Task: estimate the r²SCAN+U result for a (0001) slab of 1:2 ordered perovskite barium cobalt niobate (top layer a half layer of Co, then BaO₃, from the bulk band edges).
Answer: E_vac − E_VBM 3.97 eV

Q: What does r2SCAN meta-GGA give for a (101̄1) slab of Ti₂PbC MAX phase (top layer Pb, then Ti and C)?
A: The electron work function is 3.83 eV.

Task: estimate the r2SCAN meta-GGA result for the (100) surface of YMnGe (Pnma) (ending in Y over Mn).
Answer: surface formation energy 1.53 J m⁻²

Task: estimate the r²SCAN+rVV10 with HSE06 band edges result for antisite selenium on the tellurium sublattice (Se_Te) in ordered CdTe₀.₂₅Se₀.₇₅ (P4̄3m, No. 215) (at the chemical potential limit most favorable to the defect).
Answer: formation energy in the 0 charge state with the Fermi level at the valence band maximum -0.07 eV

Q: What does r²SCAN+rVV10 give for MnVTe₄ (P2/m, No. 10)?
A: The cell volume per atom is 26.3 Å^3/atom.

Task: estimate the HSE06 hybrid DFT result for AlGeSe₃ (P3̄1m, No. 162).
Answer: computed monolayer bandgap Eg 2.67 eV

Q: What does r2SCAN meta-GGA give for a (110) slab of C15 YIr₂ (Fd3̄m, No. 227) (top layer YIr, then Ir)?
A: The electron work function is 3.58 eV.

Task: estimate the r²SCAN with HSE06 band edges result for the hydrogen interstitial (Hᵢ) in Zn₂MoO₄(TeO₃) (P2₁, No. 4).
Answer: number of unpaired electrons (q = +1) 0.00, number of unpaired electrons (q = 0) 1 and number of unpaired electrons (q = -1) 0.00

Q: What does r2SCAN meta-GGA give for a (001) slab of Ba₂NdRuO₆ (C2/m, No. 12) (top layer a half layer of Nd, then O)?
A: The Δz of surface Nd (positive away from the slab center) is -0.20 angstrom.

Task: estimate the r²SCAN+rVV10 with HSE06 band edges result for antisite tin on the calcium sublattice (Sn_Ca) in CaSn₂F₆ (P1̄, No. 2) (at the chemical potential limit most favorable to the defect) (remark: further charges may be stable).
Answer: formation energy in the 0 charge state with the Fermi level at the valence band maximum 0.42 eV

Task: estimate the r2SCAN meta-GGA result for a (110) slab of Ta₂MoO₆ (C2/m, No. 12) (top layer O, then O and Ta).
Answer: Δz of surface O (positive away from the slab center) -0.04 angstrom

Q: What does r2SCAN meta-GGA give for a complex of a germanium-for-zirconium substitution and a strontium-for-zirconium substitution (Ge_Zr–Sr_Zr) in monoclinic zirconium oxide (P2₁/c, No. 14) (remark: the host may rearrange around Ge_Zr–Sr_Zr(0))?
A: The metastable ε(0/-) − Ev is 0.77 eV.

Task: estimate the r2SCAN meta-GGA result for tetragonal perovskite strontium zirconium oxide.
Answer: cell volume per atom 13.9 Å^3/atom
Experimentally, SrZrO3 (Pnma) has a volume of 13.79 Å³/atom (diffraction).

Q: What does r²SCAN+U+rVV10 give for a (111̄) slab of C₆H₁₂CaMnO₁₂ (C2/c, No. 15) (top layer H (out of CaCH₂O), then O, HO (out of H₂O), H (out of H₂O), CaCHO (out of CaCH₂O) and HO, from the bulk band edges)?
A: The conduction band minimum below the vacuum level is 2.58 eV.

Task: estimate the r²SCAN+rVV10 with HSE06 band edges result for the hydrogen interstitial (Hᵢ) in β-zirconium nitride bromide.
Answer: ε(+/-) − Ev 1.77 eV and Ec − ε(+/-) 0.60 eV

Task: estimate the r²SCAN+rVV10 with HSE06 band edges result for a copper vacancy defect (v_Cu) in AgCuZnSnSe₄ (I4̄, No. 82).
Answer: ε(0/-) − Ev 0.03 eV and Ec − ε(0/-) 0.76 eV